Computed values

DFT (LDA) predicts that a sheet of GeSe (+3% uniaxial strain along a shortest lattice vector, other dimensions held) has an E_vac − E_CBM of 3.75 eV. rVV10 predicts that GeBi2Te4 (No. 166) (biaxially strained by -3% in the (0001) plane, cell otherwise fixed) has a theoretical smallest direct gap of 0.531 eV. Measurements on unstrained GeBi2Te4 (R-3m) find a band gap of 0.2 eV. DFT-r2SCAN gives CsCl-type ZnSc a near-Fermi-level density of states (DOS, window half-width ≈ 0.2 eV) of 0.757 states/eV per atom and a ⟨v_F⟩ of 4.278 10⁵ m/s. HSE06@PBE gives InGaO3 (No. 148) ((0001) plane strained biaxially by +0.8%) a theoretical E_g of 3.17 eV. Experimentally, unstrained InGaO3 (β-Ga2O3 type, C2/m) has a band gap of 3.3 eV (approximate).